Computed values

formula; symmetry; system; functional; remark; result; experimental value
TiSi2-type Al2Ru; -; Te at the Ru position, 1 in every 8 substituted; PBEsol+DMFT; -; "largest long-lived d-shell local moment in the paramagnetic state 0.041 μ_B; largest equal-time local magnetic moment of any d shell 1.415 μ_B"; -
AgAu3Sn; C2/c; -; SG4; -; D(E) averaged from about 0.4 eV below to about 0.4 eV above EF 0.280 states/eV per atom; -
CuIn2Ni2; -; (11-20) thin film, thickness: approx. 8 Å, indexing: ordered cell, substitution: Sn for outermost In; SOGGA; -; vacuum work function 4.53 eV; -
As7Ga8N; R3; neutral N on the As site (site 2 of 3), 32-atom supercell, referenced to the pure elements; PBEsol+D3; -; energy of formation -0.37 eV; -
Al2Ru3Ti; -; (010) thin film, parent-cubic {110} orientation, with a thickness of about 13 Å; r2SCAN; -; vacuum work function 4.75 eV; -
Se2SnZn; P6_3mc; neutral Se vacancy (next to 3 Sn), 32-atom simulation cell; r2SCAN+D3(BJ); -; "average outward relaxation of the first-neighbor shell around the defect 0.453 Å; largest displacement of a host atom 0.477 Å"; -
Al5Ga; P-3m1; -; PBEsol+D3(BJ); -; D(E) averaged from about 0.4 eV below to about 0.4 eV above EF 0.408 states/eV per atom; -
Ag2Li2P2Sr; R-3m; -; PBEsol; -; "D(E) averaged from about 0.2 eV below to about 0.2 eV above EF 0.133 states/eV per atom; G_VRH 36.72 GPa; polycrystalline Young's modulus (Hill) 91.96 GPa; second-order elastic constant C11 145.6 GPa; second-order elastic constant C12 52.27 GPa; second-order elastic constant C13 21.22 GPa"; -
(0 0 1)-oriented GeO4Ti surface; P2_1/c; thickness t = 4.9 Å; AM05; -; E_vac − E_CBM 4.45 eV; -
(1 0 0)-oriented Ga2O3 surface; Pbcn; thickness t = 3.7 Å; PBEsol; -; E_vac − E_CBM 4.79 eV; Ga2O3 (C2/m): electron affinity 4 eV (single crystal, (100) face, photoemission spectroscopy)
ordered MoS0.5SeTe0.5; -; neutral Se vacancy (site 1 of 2) in a sheet, 36-atom simulation cell; HISS; doubtful; E_vac − E_CBM 3.78 eV; -
NiPW; P31m; -; PBEsol+DMFT; -; "largest long-lived d-shell local moment in the paramagnetic state 0.052 μ_B; largest equal-time local magnetic moment of any d shell 0.990 μ_B"; -
Ru3CuAl2; P-3m1; (11-20) surface, 8.4 Å film; r2SCAN; -; calculated band gap 0.00 eV; -
O4PdSr2; Pbam; -; r2SCAN+D3(BJ)-ATM; -; calculated smallest direct gap 1.060 eV; -
TlGa3S4; I422; -; PBEsol; doubtful: the gap is so narrow that the bands may be inverted; hole effective mass mh* harmonically averaged over directions 0.529 mₑ; -
(10-11)-oriented Pt2Sn5 surface; R-3m; thickness t = 11.7 Å; optB86b-vdW; -; vacuum work function 4.32 eV; -
weberite (AlF7MgNa2); -; neutral Na vacancy (4-fold site), 44-atom simulation cell; r2SCAN; -; "M_tot per cell 1 μ_B; highest spin moment of any atom 0.099 μ_B"; -
Sc4FeGa3; P4/mmm; (110) surface, 6.8 Å film; PBEsol; -; magnetic moment per atom 0.07 μ_B/atom; -
MnSe4SnZn; Imma; neutral Se self-interstitial, 28-atom supercell, referenced to the pure elements; PET-OMat-S (machine-learned potential); -; energy of formation 1.45 eV; -
(1 1 0)-oriented CoGaLiTa surface; F-43m; thickness t = 8.3 Å; PBEsol; -; surface energy γ 2.25 J/m^2; -
La3NbO7; C222_1; Sn at the Nb position, 1 in every 4 substituted; PBEsol; doubtful; "M_tot per cell 0.243 μ_B; highest spin moment of any atom 0.030 μ_B"; -
Al4NiPt2Ru; I4/mmm; Au at the Ni position, 1 in every 4 substituted; PBEsol; -; D(E) averaged from about 0.4 eV below to about 0.4 eV above EF 0.334 states/eV per atom; -
IrLaZn11; P-1; neutral Ir on the Zn site (next to 10 Zn), 26-atom simulation cell; r2SCAN; -; D(E) averaged from about 0.4 eV below to about 0.4 eV above EF 0.382 states/eV per atom; -
(1 1 0)-oriented RhTa5 surface; P4/mmm; thickness t = 6.9 Å; r2SCAN; -; vacuum work function 4.58 eV; -